With DFT-HSE06, we obtain for monoclinic LuScW2N6 [Pc, No. 7] a computed Eg (direct) of 2.16 eV and a computed Eg^SOC of 2.13 eV.

Calculations on Sr4ON2 [R-3m] with DFT-HSE06 yield a computed energy gap of 0.00 eV.

With r2SCAN, for the best-conducting or the mean polarisation, we obtain for rhombohedral ZrHSe [R-3m, No. 166] (wavelength: 1064, thickness: 10) (remark: above a zero of ε1 at 0.32 eV that is too damped to count) an energy ħω_pl of the lowest plasma resonance (highest-conductivity or mean polarisation) of 18.81 eV.

Calculations on tetragonal AcSbTe3S [P4/nmm, No. 129] (wavelength: 850, thickness: 10) with r2SCAN+rVV10 yield a lowest plasma energy ħω_p over all polarisations of 0.25 eV, a reflectivity at 850 nm of 73 %, a plasmonic quality factor −ε1/ε2 at 850 nm of 3.94, a CIELAB lightness of 86, a colour coordinate a* of 1 and a yellowness (b*) of 6.

With DFT-r2SCAN, we obtain for cubic MnFe2As [Fm-3m, No. 225] a crystal density of 8.58 g/cm^3, a formation energy ΔEcp relative to the most competing phases of 316 meV per atom, a cohesive energy of 3.76 eV per atom and a DOS at EF of 0.54 per eV per atom.

With DFT-r2SCAN, we obtain for rhombohedral molybdenum monocarbide [R3m, No. 160] a formation energy per atom of 0.00 eV per atom. As measured, MoC (phase not stated) has a formation enthalpy of -8.368 kJ/mol (298 K).

Calculations on orthorhombic boron nitride [Immm, No. 71] with r2SCAN+D4 yield a volume per atom of 6.9 Å3/atom. When BN (F-43m) is measured, the volume is 5.91 Å³/atom (diffraction).

With DFT-PBEsol, we obtain for tetragonal CaMg2Si2 [P4/mmm, No. 123] a ρ(300 K) of 11.1 uOhm cm.

With anisotropic Eliashberg theory in PBEsol, we obtain for Ba2Au [R-3m] a Tc (aniso. Eliashberg) of 0.0 K.

Calculations on monoclinic CsSnH2F3 [C2/m, No. 12] with r2SCAN+rVV10 yield a magnetization M of 0.00 μB/atom.

With Boltzmann equation in r2SCAN+rVV10, we obtain for Tl2Cu2HfTe4 [C222] (temperature: 300) an isotropically averaged lattice contribution to the thermal conductivity at 300 K (vdW-corrected r2SCAN) of 0.32 W/m-K.

Calculations on trigonal YCuAsI [P-3m1, No. 164] with DFT-r2SCAN yield a computed energy gap of 1.02 eV.